Relaxed structures from a DFT study of interstitial Au in BeO (P63mc)

They can include metastable forms and reference structures, such as a clean host or a free molecule. Learned potentials proposed many of the starting structures, and made any amorphous part.

A periodic cell (AuBe52O52, charge +1), relaxed in r2SCAN with forces of up to 0.27 eV/Å left:
105
Lattice="6.7271 6.991 0 -2.6908 9.3213 0 4.0363 2.3303 8.741" pbc="T T T"
Be -0.013 1.522 0.029
Be 1.392 3.896 0.046
Be 0 6.193 0.027
Be 5.414 6.193 0.033
Be 2.669 6.265 0.034
Be 4.12 8.438 0
Be -1.359 8.498 0.028
Be 1.315 8.536 0.015
Be 5.539 10.836 0
Be 4.045 13.194 0.015
Be -0.187 10.759 0.102
Be 1.347 13.416 0.102
Au 3.13 10.627 0.378
O 1.386 3.876 1.674
O 4.039 3.915 1.689
O 0 6.199 1.677
O 2.682 6.232 1.679
O 5.392 6.192 1.68
O -1.343 8.525 1.681
O 4.074 8.509 1.703
O 6.73 8.526 1.677
O 1.337 8.567 1.677
O 5.439 10.846 1.706
O -0.031 10.855 1.689
O 4.02 13.172 1.681
Be 2.706 3.099 2.232
Be 1.35 5.437 2.214
Be 4.031 5.47 2.231
Be 0.001 7.75 2.207
Be 5.4 7.741 2.226
Be 2.696 7.781 2.213
Be -1.375 10.075 2.232
Be 6.764 10.072 2.218
O 2.574 10.933 2.206
Be 5.388 12.405 2.214
Be 4.039 14.74 2.203
Be 1.261 10.074 2.347
Be 2.665 12.5 2.348
Be 4.11 10.043 2.364
O 2.695 7.777 3.848
O 6.743 10.076 3.848
O 4.038 14.757 3.845
O 2.706 3.093 3.859
O 1.34 5.431 3.865
O 4.033 5.445 3.856
O -0.001 7.748 3.867
O 5.388 7.753 3.869
O 8.062 7.763 3.86
O 4.074 10.064 3.947
O 5.379 12.415 3.875
O 1.282 10.061 3.962
O 2.681 12.492 3.964
Be 1.352 3.855 4.368
Be 4.019 3.903 4.432
Be 2.701 6.228 4.364
Be 5.379 6.213 4.378
Be 1.357 8.528 4.399
Be 4.046 8.517 4.427
Be 6.724 8.534 4.398
Be 5.408 10.844 4.395
Be -0.022 10.866 4.434
Be 2.678 10.875 4.4
Be 4.032 13.222 4.391
Be 6.72 13.195 4.38
Be 5.372 15.54 4.354
O 2.729 6.23 5.979
O 5.384 6.219 6.035
O 1.385 8.541 6.029
O 6.721 8.541 6.045
O 5.386 10.833 6.025
O 8.069 10.827 5.983
O 4.019 13.228 6.019
O 5.359 15.553 5.992
O 4.013 3.89 6.067
O 4.045 8.523 6.066
O 9.411 8.528 6.068
O 2.697 10.875 6.063
O 6.702 13.212 6.1
Be 5.308 12.336 6.443
Be 6.763 14.86 6.436
Be 8.155 12.378 6.461
Be 4.007 14.784 6.463
Be 2.688 3.085 6.585
Be 4.05 5.435 6.575
Be 2.71 7.745 6.569
Be 5.388 7.769 6.583
Be 8.058 7.789 6.578
Be 1.359 10.097 6.581
Be 4.028 10.07 6.58
Be 6.737 10.089 6.563
Be 2.662 12.421 6.572
O 8.535 12.17 7.964
Be 5.559 13.872 7.991
O 5.091 12.377 8.078
O 6.617 15.028 8.068
O 4.186 5.419 8.235
O 6.856 5.374 8.216
O 2.698 7.725 8.226
O 5.405 7.755 8.239
O 8.035 7.85 8.238
O 9.465 10.008 8.234
O 4.028 10.058 8.236
O 6.723 10.133 8.221
O 2.618 12.382 8.232
O 8.089 17.058 8.236

A periodic cell (AuBe52O52, charge -1), relaxed in r2SCAN with forces of up to 0.35 eV/Å left:
105
Lattice="6.7271 6.991 0 -2.6908 9.3213 0 4.0363 2.3303 8.741" pbc="T T T"
Be -0.079 1.532 0.006
Be 0.014 6.143 0.032
Be 2.753 6.089 0.012
Be 5.383 6.145 0.004
Be -1.327 8.545 0.016
Be 4.024 8.483 0.029
Be 5.407 10.854 0.038
Be 1.243 3.904 0.072
Be 1.347 8.244 0.132
Be -0.33 11.023 0.178
Be 4.217 13.275 0.191
Be 3.046 10.98 0.317
O 2.978 12.472 0.294
O 1.298 3.87 1.72
O 0.051 6.169 1.697
O 2.729 6.167 1.668
O 5.398 6.179 1.657
O 1.364 8.428 1.747
O 4.047 8.488 1.684
O 6.701 8.53 1.655
O -1.306 8.58 1.665
O -0.03 10.885 1.74
O 5.367 10.854 1.711
O 3.977 3.881 1.752
O 2.736 10.742 1.85
O 4.27 13.311 1.871
Be 2.734 12.459 1.992
Be 2.692 3.123 2.244
Be 1.398 5.4 2.196
Be 4.056 5.387 2.219
Be 0.004 7.733 2.203
Be 2.716 7.699 2.236
Be 5.382 7.72 2.206
Be 1.344 10.037 2.207
Be -1.357 10.119 2.198
Be 6.722 10.072 2.215
Be 4.076 14.804 2.229
Be 4.055 10.011 2.285
Be 5.45 12.403 2.271
O 1.414 5.399 3.815
O 0.003 7.749 3.812
O 8.065 7.829 3.777
O 6.741 10.067 3.849
O 2.685 12.408 3.836
O 4.016 14.796 3.826
O 2.694 3.098 3.892
O 4.063 5.431 3.878
O 2.704 7.732 3.881
O 5.386 7.751 3.859
O 4.048 10.031 3.893
O 1.333 10.063 3.878
O 5.412 12.367 3.937
Be 5.352 15.601 4.241
Be 5.393 10.747 4.35
Be 3.957 13.243 4.284
Be 6.835 13.187 4.261
Be 1.364 3.859 4.397
Be 4.056 3.866 4.377
Be 2.73 6.183 4.408
Be 5.399 6.207 4.442
Be 1.356 8.529 4.386
Be 4.042 8.493 4.429
Be 6.731 8.52 4.393
Be 0.003 10.869 4.387
Be 2.689 10.871 4.366
O 5.352 15.748 5.725
Be 5.403 12.404 5.845
O 6.831 13.138 5.82
O 4.008 13.191 5.913
O 4.039 3.878 6.044
O 2.705 6.194 6.049
O 6.715 8.55 6.033
O 9.444 8.558 6.039
O 5.384 10.79 5.965
O 2.699 10.852 6.046
O 5.389 6.207 6.06
O 1.324 8.513 6.051
O 4.024 8.507 6.058
O 8.072 10.856 6.051
Be 6.596 14.758 6.25
Be 8.084 7.77 6.515
Be 2.695 12.427 6.545
Be 2.701 3.095 6.573
Be 4.072 5.431 6.583
Be 2.674 7.738 6.599
Be 5.392 7.723 6.584
Be 1.344 10.07 6.587
Be 4.029 10.055 6.58
Be 6.733 10.058 6.587
Be 8.09 12.417 6.552
Be 4.269 14.718 6.679
O 5.69 14.478 7.374
Au 5.451 12.463 8.084
O 3.979 5.416 8.241
O 5.379 7.75 8.241
O 8.112 7.678 8.18
O 3.998 9.976 8.242
O 6.77 9.958 8.238
O 9.393 10.053 8.223
O 2.601 12.414 8.223
O 8.133 12.403 8.243
O 8.109 17.073 8.242
O 2.729 7.73 8.256
O 6.463 5.45 8.359
Be 5.493 15.36 8.645

A periodic cell (AuBe52O52, charge -3), relaxed in r2SCAN with forces of up to 0.34 eV/Å left:
105
Lattice="6.7271 6.991 0 -2.6908 9.3213 0 4.0363 2.3303 8.741" pbc="T T T"
Be 0.043 6.225 0.03
Be -1.29 8.536 0.05
Be 2.708 10.88 0.032
Be 1.385 8.546 0.052
Be 0.014 10.887 0.093
Be 4.073 13.226 0.065
O 1.235 3.738 1.319
O 2.704 6.303 1.339
O 5.599 6.257 1.413
O 1.384 13.184 1.535
O 5.38 10.882 1.648
Be 4.166 5.571 1.737
O 0.066 6.194 1.682
O -1.267 8.516 1.679
O 1.394 8.529 1.692
O 4.064 8.539 1.668
O 6.741 8.52 1.662
O 0.026 10.851 1.694
O 2.705 10.88 1.688
O 4.068 13.215 1.697
Be 1.476 5.319 1.814
Be 6.748 10.095 2.109
Be 0.071 7.744 2.236
Be 2.773 7.673 2.204
Be 5.39 7.699 2.212
Be -1.306 10.114 2.194
Be 1.36 10.102 2.219
Be 4.065 10.095 2.182
Be 5.427 12.422 2.206
Be 2.67 12.457 2.208
Be 4.072 14.77 2.201
Be 2.657 3.368 2.311
O 2.135 4.707 2.983
Au 3.984 5.511 3.783
O 4.098 10.094 3.843
O 6.812 10.195 3.797
O 0.024 7.81 3.884
O 2.69 7.801 3.904
O 8.11 7.764 3.857
O 5.526 7.915 3.88
O 1.416 10.046 3.876
O 2.73 12.368 3.869
O 5.361 12.459 3.862
O 4.181 14.776 3.866
O 2.819 2.868 3.966
Be 1.508 4.114 4.273
Be 5.656 6.375 4.445
Be 1.375 8.548 4.406
Be 4.096 8.54 4.381
Be 6.839 8.681 4.362
Be 0.054 10.77 4.423
Be 2.761 10.834 4.381
Be 5.456 10.909 4.358
Be 4.003 13.214 4.389
Be 5.447 15.571 4.389
Be 4.029 3.603 4.624
O 1.122 5.652 4.649
Be 6.547 13.32 4.562
Be 2.422 6.404 4.78
O 4.072 8.571 6.037
O 6.78 8.604 6.026
O 2.758 10.836 6.042
O 5.413 10.911 6.024
O 3.997 13.194 6.043
O 5.412 15.575 6.033
Be 4 5.396 6.143
O 5.529 6.289 6.084
O 1.36 8.552 6.062
O 8.133 10.841 6.102
O 6.766 17.8 6.076
O 4.086 3.673 6.197
O 6.5 13.338 6.248
O 2.64 6.372 6.329
Be 7.981 12.465 6.392
Be 5.421 7.801 6.538
Be 8.097 7.777 6.543
Be 6.785 10.16 6.533
Be 2.684 3.078 6.605
Be 1.401 10.085 6.562
Be 4.1 10.102 6.569
Be 4.082 14.75 6.559
Be 6.724 14.821 6.65
Be 2.721 7.856 6.69
Be 2.733 12.376 6.653
Be 5.313 12.447 6.659
O 3.998 5.373 8.127
O 5.381 7.784 8.139
O 6.735 10.159 8.149
O 6.779 5.394 8.155
O 8.112 7.763 8.159
O 4.09 10.102 8.231
O 9.41 10.101 8.213
O 8.165 17.077 8.174
O 2.728 7.829 8.305
O 2.736 12.4 8.28
O 5.365 12.416 8.293
O 8.038 12.434 8.263
O 6.782 14.798 8.261
Be 5.332 6.121 8.537
Be 6.738 8.599 8.557
Be 9.523 8.568 8.617
Be 4.037 3.894 8.731
Be 8.083 10.899 8.736
Be 9.432 13.172 8.665
Be 5.389 15.505 8.709

A periodic cell (AuBe52O52, charge -3, net moment 2 μB), relaxed in r2SCAN with forces of up to 0.36 eV/Å left:
105
Lattice="6.7271 6.991 0 -2.6908 9.3213 0 4.0363 2.3303 8.741" pbc="T T T"
Be 0.041 6.23 0.035
Be 1.38 8.551 0.05
Be 2.715 10.873 0.03
Be -1.297 8.541 0.052
Be 0.014 10.885 0.085
Be 4.065 13.224 0.071
O 1.212 3.748 1.299
O 2.715 6.295 1.376
O 5.529 6.254 1.496
O 1.368 13.153 1.508
O 6.739 8.528 1.642
O 5.378 10.881 1.644
O 0.064 6.197 1.687
O -1.291 8.523 1.68
O 1.382 8.533 1.683
O 4.064 8.539 1.667
O 0.016 10.859 1.689
O 2.702 10.872 1.684
O 4.065 13.213 1.7
Be 1.471 5.312 1.835
Be 4.119 5.486 1.764
Be 6.748 10.104 2.107
Be 2.757 7.697 2.222
Be 5.406 7.744 2.2
Be 0.059 7.752 2.231
Be -1.309 10.115 2.194
Be 1.353 10.107 2.217
Be 4.062 10.093 2.187
Be 5.425 12.421 2.212
Be 2.67 12.453 2.227
Be 4.054 14.763 2.223
Be 2.665 3.333 2.321
O 2.144 4.667 2.98
Au 3.992 5.468 3.837
O 4.126 10.059 3.846
O 6.818 10.194 3.793
O 0.009 7.821 3.877
O 8.107 7.767 3.854
O 2.632 7.926 3.889
O 5.544 7.894 3.858
O 1.391 10.063 3.873
O 2.805 12.245 3.869
O 5.378 12.457 3.861
O 4.182 14.783 3.872
O 2.826 2.851 3.978
Be 1.504 4.104 4.263
Be 4.098 8.5 4.373
Be 1.332 8.591 4.414
Be 6.841 8.677 4.357
Be 0.047 10.767 4.435
Be 2.782 10.765 4.39
Be 5.454 10.902 4.356
Be 3.995 13.206 4.383
Be 5.44 15.576 4.391
Be 4.128 3.516 4.54
Be 5.642 6.368 4.481
Be 6.563 13.324 4.546
O 1.163 5.691 4.612
Be 2.452 6.522 4.696
O 4.078 8.57 6.042
O 6.783 8.609 6.023
O 5.414 10.91 6.025
O 4.001 13.192 6.04
O 5.412 15.577 6.039
O 5.532 6.295 6.108
O 1.354 8.562 6.076
O 2.751 10.824 6.057
O 8.134 10.854 6.083
O 6.762 17.806 6.088
O 4.084 3.701 6.154
O 6.513 13.33 6.229
Be 4.023 5.43 6.286
O 2.653 6.378 6.291
Be 7.999 12.486 6.311
Be 5.428 7.817 6.545
Be 6.79 10.166 6.535
Be 2.693 3.086 6.585
Be 8.097 7.781 6.553
Be 1.389 10.091 6.587
Be 4.101 10.099 6.573
Be 2.725 12.381 6.634
Be 5.32 12.445 6.649
Be 4.089 14.745 6.557
Be 6.727 14.814 6.644
Be 2.722 7.858 6.683
O 4.003 5.381 8.082
O 5.388 7.797 8.148
O 6.775 5.39 8.15
O 8.108 7.766 8.172
O 4.083 10.105 8.234
O 9.417 10.099 8.216
O 6.738 10.158 8.156
O 8.142 17.087 8.209
O 2.727 7.831 8.302
O 2.73 12.405 8.265
O 5.367 12.418 8.284
O 8.05 12.437 8.267
O 6.783 14.789 8.252
Be 5.343 6.137 8.529
Be 6.742 8.604 8.584
Be 4.043 3.894 8.716
Be 9.498 8.572 8.666
Be 8.085 10.907 8.735
Be 9.424 13.181 8.669
Be 5.39 15.492 8.691

A periodic cell (AuBe52O52, charge -2, net moment 1 μB), relaxed in r2SCAN with forces of up to 0.32 eV/Å left:
105
Lattice="6.7271 6.991 0 -2.6908 9.3213 0 4.0363 2.3303 8.741" pbc="T T T"
Be -0.069 1.531 0.003
Be 0.012 6.148 0.028
Be 2.762 6.073 0.015
Be 4.013 8.491 0.027
Be -1.313 8.561 0.009
Be 5.395 10.854 0.04
Be 1.238 3.911 0.067
Be 1.352 8.225 0.121
Be -0.3 11.045 0.222
Be 4.229 13.299 0.192
O 2.978 12.514 0.302
Be 3.035 11.014 0.373
O 1.295 3.884 1.712
O 0.054 6.172 1.684
O 2.737 6.163 1.671
O 5.396 6.183 1.654
O 1.373 8.392 1.746
O 4.039 8.49 1.682
O 6.68 8.527 1.653
O -1.302 8.597 1.661
O 5.383 10.85 1.7
O 3.978 3.881 1.777
O -0.104 10.938 1.795
Be 1.343 10.072 1.911
O 2.796 10.797 1.916
O 4.284 13.331 1.861
Be 2.749 12.481 2.026
Be 1.395 5.408 2.191
Be 4.058 5.388 2.228
Be 0.003 7.737 2.199
Be 2.716 7.696 2.248
Be 5.372 7.722 2.21
Be -1.379 10.13 2.217
Be 6.728 10.071 2.209
Be 4.084 14.816 2.228
Be 2.679 3.142 2.273
Be 4.075 10.011 2.297
Be 5.456 12.402 2.259
O 1.413 5.396 3.805
O -0.008 7.752 3.801
O 8.049 7.821 3.794
O 6.755 10.061 3.833
O 2.693 12.422 3.843
O 4.018 14.797 3.824
O 2.696 3.109 3.913
O 4.058 5.434 3.887
O 2.702 7.727 3.889
O 5.386 7.748 3.863
O 4.048 10.014 3.889
O 1.329 10.067 3.88
O 5.414 12.356 3.876
Be 6.802 13.172 4.242
Be 5.351 15.596 4.248
Be 5.393 10.76 4.324
Be 2.67 10.86 4.332
Be 3.996 13.223 4.293
Be 1.36 3.862 4.401
Be 4.066 3.867 4.388
Be 2.716 6.181 4.415
Be 5.398 6.201 4.444
Be 1.345 8.55 4.361
Be 4.04 8.492 4.431
Be 6.728 8.526 4.402
Be 0.019 10.857 4.369
O 5.346 15.727 5.742
O 6.835 13.139 5.781
O 5.382 10.715 5.894
O 4.012 13.198 5.895
O 1.323 8.513 6.049
O 6.72 8.549 6.041
O 9.433 8.554 6.04
O 2.702 10.851 6.037
Be 5.417 12.336 6.042
O 4.043 3.874 6.052
O 2.691 6.184 6.058
O 5.372 6.21 6.056
O 4.014 8.492 6.061
O 8.072 10.855 6.052
Be 6.605 14.726 6.228
Be 8.081 7.761 6.52
Be 2.724 12.426 6.545
Be 2.701 3.091 6.572
Be 4.065 5.426 6.584
Be 2.661 7.733 6.597
Be 5.394 7.723 6.581
Be 1.347 10.076 6.57
Be 4.037 10.061 6.563
Be 6.716 10.076 6.589
Be 8.047 12.417 6.564
Be 4.284 14.686 6.678
O 5.706 14.445 7.369
O 3.973 5.418 8.24
O 8.118 7.656 8.186
O 5.378 7.753 8.235
O 6.777 9.934 8.244
O 4 9.976 8.235
O 9.39 10.057 8.225
O 2.617 12.427 8.227
Au 5.451 12.455 8.168
O 8.114 17.091 8.233
O 6.468 5.469 8.347
O 2.726 7.73 8.253
O 8.117 12.413 8.261
Be 5.494 15.322 8.647
Be 9.418 8.474 8.739

A periodic cell (AuBe52O52, charge -5), relaxed in r2SCAN with forces of up to 0.26 eV/Å left:
105
Lattice="6.7271 6.991 0 -2.6908 9.3213 0 4.0363 2.3303 8.741" pbc="T T T"
Be -0.148 1.557 0.021
Be 2.771 6.01 0.029
Be 0.012 6.117 0.019
Be 3.979 8.485 0.05
Be -1.306 8.587 0.028
Be 5.431 10.859 0.037
Be 1.26 3.882 0.074
Be 1.389 8.195 0.134
Be -0.301 10.953 0.181
Be 4.195 13.257 0.155
Be 2.975 10.875 0.282
O 2.961 12.433 0.251
Be 1.331 10.083 1.52
O 5.385 6.184 1.648
O 1.303 3.881 1.724
O 2.741 6.141 1.692
O 0.06 6.164 1.697
O 1.382 8.389 1.739
O 4.029 8.468 1.711
O 6.654 8.54 1.684
O -1.308 8.6 1.673
O 5.386 10.853 1.719
O 3.983 3.873 1.782
O -0.101 10.938 1.808
O 4.26 13.322 1.825
O 2.757 10.783 1.897
Be 2.723 12.427 1.977
Be 1.403 5.395 2.206
Be 4.061 5.37 2.249
Be 5.366 7.725 2.231
Be 0.015 7.757 2.181
Be -1.372 10.148 2.219
Be 6.732 10.076 2.211
Be 5.45 12.403 2.232
Be 4.078 14.82 2.191
Be 2.692 3.121 2.282
Be 2.707 7.697 2.272
Be 4.027 10.009 2.276
O 1.428 5.395 3.802
O 0.003 7.784 3.766
O 8.054 7.845 3.796
O 6.779 10.063 3.809
O 2.688 12.42 3.816
O 5.42 12.367 3.825
O 4.03 14.837 3.767
O 2.699 3.121 3.928
O 4.082 5.441 3.888
O 2.695 7.734 3.891
O 5.39 7.757 3.871
O 4.024 10.009 3.851
O 1.34 10.086 4.031
Be 5.384 10.737 4.239
Be 6.822 13.199 4.197
Be 3.98 13.251 4.214
Be 5.372 15.617 4.222
Be 1.367 3.884 4.442
Be 6.732 8.544 4.421
Be 1.36 8.574 4.396
Be 0.039 10.874 4.404
Be 2.673 10.873 4.382
Be 4.085 3.868 4.45
Be 2.724 6.19 4.484
Be 5.412 6.211 4.453
Be 4.035 8.512 4.493
O 5.401 10.647 5.74
O 6.846 13.224 5.694
O 4.019 13.318 5.742
O 5.398 15.765 5.71
Be 5.414 12.324 5.949
O 2.78 6.23 6.044
O 4.012 3.914 6.057
O 5.443 6.206 6.064
O 4.043 8.434 6.057
O 1.331 8.517 6.084
O 6.732 8.542 6.05
O 9.438 8.585 6.079
O 2.732 10.896 6.069
O 8.037 10.855 6.066
Be 6.606 14.723 6.231
Be 8.093 7.782 6.522
Be 2.707 3.147 6.581
Be 4.05 5.431 6.568
Be 2.713 7.715 6.578
Be 5.373 7.74 6.573
Be 1.394 10.1 6.565
Be 6.672 10.143 6.614
Be 4.265 14.699 6.597
Be 4.183 10.596 6.79
Be 7.476 12.255 6.842
Be 3.116 12.376 6.755
O 5.643 14.398 7.323
Au 5.378 12.342 8.012
O 8.13 7.61 8.189
O 9.337 10.047 8.244
O 8.115 17.078 8.246
O 4.007 5.432 8.259
O 2.728 7.722 8.273
O 5.385 7.722 8.256
O 6.788 9.835 8.295
O 4.001 9.924 8.319
O 2.448 12.445 8.32
O 8.249 12.379 8.342
O 6.484 5.44 8.389
Be 5.466 15.239 8.601
Be 9.416 8.468 8.724

A periodic cell (AuBe52O52, charge -4, net moment 1 μB), relaxed in r2SCAN with forces of up to 0.46 eV/Å left:
105
Lattice="6.7271 6.991 0 -2.6908 9.3213 0 4.0363 2.3303 8.741" pbc="T T T"
Be -0.141 1.548 0.033
Be 2.759 6.044 0.015
Be 0.007 6.131 0.018
Be 3.97 8.503 0.025
Be -1.321 8.582 0.035
Be 5.395 10.858 0.049
Be 1.245 3.898 0.071
Be 1.368 8.212 0.135
Be -0.331 11.003 0.195
Be 4.199 13.267 0.167
Be 2.946 10.91 0.31
O 2.957 12.456 0.265
Be 1.359 10.09 1.577
O 1.3 3.883 1.717
O 0.055 6.161 1.696
O 2.736 6.152 1.681
O 5.382 6.184 1.651
O 1.376 8.391 1.749
O 4.027 8.482 1.694
O 6.658 8.536 1.682
O -1.309 8.599 1.679
O 5.385 10.847 1.712
O 3.976 3.878 1.773
O -0.109 10.941 1.802
O 4.261 13.324 1.837
O 2.783 10.796 1.92
Be 2.73 12.441 1.995
Be 1.397 5.4 2.196
Be 4.056 5.377 2.235
Be 0.01 7.746 2.194
Be 5.36 7.726 2.224
Be -1.372 10.139 2.226
Be 6.732 10.072 2.21
Be 5.448 12.401 2.239
Be 4.076 14.822 2.198
Be 2.691 3.124 2.279
Be 2.708 7.702 2.262
Be 4.045 10.01 2.294
O 1.417 5.386 3.804
O -0.002 7.758 3.793
O 8.062 7.829 3.803
O 6.778 10.056 3.813
O 2.693 12.42 3.819
O 5.42 12.36 3.839
O 4.024 14.833 3.774
O 2.708 3.112 3.926
O 4.069 5.436 3.896
O 2.695 7.713 3.891
O 5.39 7.751 3.865
O 4.046 10.003 3.876
O 1.346 10.073 4.022
Be 6.803 13.175 4.226
Be 3.987 13.251 4.219
Be 5.366 15.603 4.237
Be 5.397 10.741 4.275
Be 1.37 3.856 4.413
Be 4.09 3.858 4.419
Be 2.714 6.176 4.436
Be 5.409 6.209 4.447
Be 6.735 8.529 4.409
Be 1.358 8.558 4.389
Be 0.043 10.859 4.399
Be 2.686 10.859 4.375
Be 4.035 8.498 4.487
O 5.38 15.737 5.733
O 5.444 10.675 5.79
O 6.836 13.154 5.753
O 4.004 13.312 5.756
O 4.022 8.373 6.044
O 6.733 8.531 6.04
Be 5.385 12.334 6.006
O 4.061 3.884 6.069
O 2.68 6.155 6.064
O 5.399 6.199 6.06
O 1.33 8.495 6.081
O 9.448 8.564 6.078
O 8.08 10.848 6.053
O 2.735 10.896 6.07
Be 6.607 14.708 6.238
Be 8.095 7.765 6.523
Be 2.721 3.104 6.584
Be 4.069 5.419 6.593
Be 2.697 7.729 6.598
Be 5.364 7.732 6.578
Be 1.399 10.08 6.572
Be 6.714 10.081 6.581
Be 2.887 12.444 6.634
Be 8.004 12.405 6.599
Be 4.263 14.69 6.619
Be 4.202 10.681 6.833
O 5.654 14.399 7.337
Au 5.334 12.371 8.065
O 8.117 7.632 8.185
O 9.345 10.052 8.235
O 8.11 17.081 8.249
O 3.98 5.431 8.258
O 2.723 7.72 8.27
O 5.377 7.734 8.252
O 3.982 9.941 8.313
O 6.776 9.884 8.251
O 2.475 12.448 8.305
O 8.185 12.397 8.278
O 6.471 5.46 8.364
Be 5.472 15.263 8.617
Be 9.408 8.468 8.732

A periodic cell (AuBe52O52, charge -2, net moment 1 μB), relaxed in r2SCAN with forces of up to 0.45 eV/Å left:
105
Lattice="6.7271 6.991 0 -2.6908 9.3213 0 4.0363 2.3303 8.741" pbc="T T T"
Be 2.655 6.237 0.033
Be -0.001 6.288 0.008
Be 2.717 10.885 0.032
Be 3.982 13.179 0.044
Be 1.319 13.277 0.015
Be -0.063 1.638 0.122
Be 1.315 3.954 0.05
Be 5.285 6.249 0.067
Be 1.364 8.524 0.072
O 4.004 3.959 1.618
O 4.02 8.513 1.579
O -1.334 8.576 1.628
O 2.706 10.899 1.629
O 5.401 10.908 1.576
O 1.316 3.925 1.691
O 0.006 6.244 1.653
O 2.663 6.231 1.683
O 5.312 6.278 1.674
O 1.352 8.56 1.716
O 6.673 8.604 1.732
O 0.021 10.929 1.674
O 4.04 13.212 1.669
Be 4.078 10.066 2.034
Be -1.333 10.135 2.15
Be 5.419 12.425 2.134
Be 2.631 12.468 2.061
Be 4.034 14.872 2.064
Be 2.677 3.135 2.188
Be 1.326 5.468 2.222
Be 4.012 5.475 2.22
Be -0.025 7.803 2.185
Be 2.682 7.789 2.207
Be 5.351 7.806 2.23
Be 1.332 10.129 2.172
Be 6.698 10.145 2.259
O 4.103 9.918 3.528
O 2.588 12.504 3.596
O 5.419 12.455 3.719
O 4.039 14.927 3.658
O 2.684 3.145 3.847
O 8.094 7.824 3.833
O 1.345 5.467 3.863
O 4.029 5.47 3.864
O -0.012 7.801 3.857
O 2.672 7.772 3.853
O 5.38 7.786 3.856
O 1.377 10.138 3.851
O 6.73 10.135 3.867
Be 4 13.32 3.863
Be 2.826 10.916 4.033
Be 4.032 8.572 4.334
Be 1.321 3.905 4.391
Be 4.054 3.9 4.364
Be 2.688 6.242 4.394
Be 5.399 6.25 4.38
Be 1.341 8.589 4.391
Be 6.724 8.602 4.367
Be 0.021 10.915 4.38
Be 6.698 13.22 4.376
Be 5.367 15.591 4.353
Be 5.144 10.956 4.495
O 3.712 11.18 5.18
O 2.713 6.27 6.038
O 5.333 6.375 6.043
O 1.299 8.564 6.048
O 6.73 8.575 6.03
O 9.379 8.588 6.046
O 3.994 8.651 5.993
O 8.129 10.907 6.047
Au 3.969 13.187 5.973
O 6.797 13.224 6.046
O 5.412 15.668 6.035
O 3.992 3.907 6.054
O 5.634 10.873 6.163
Be 2.685 7.858 6.549
Be 3.921 10.317 6.464
Be 2.678 3.133 6.569
Be 4.062 5.492 6.569
Be 8.053 7.845 6.56
Be 5.322 7.907 6.554
Be 6.819 10.082 6.608
Be 8.134 12.46 6.554
Be 6.686 14.763 6.562
Be 6.718 5.745 6.665
Be 1.158 10.034 6.736
Be 5.662 12.286 6.782
O 2.4 10.823 6.857
Be 2.356 12.322 6.928
O 4.032 5.49 8.217
O 2.67 7.828 8.204
O 5.348 7.825 8.22
O 8.012 7.823 8.213
O 9.42 10.12 8.22
O 8.101 12.449 8.205
O 6.679 14.742 8.224
O 6.701 5.594 8.297
O 4.107 10.122 8.298
O 6.766 10.086 8.255
O 5.492 12.389 8.363
O 7.824 16.988 8.417
O 2.577 12.535 8.474
Be 2.642 10.85 8.568
Be 4.033 13.249 8.568
Be 8.075 10.871 8.729
Be 9.435 13.26 8.707
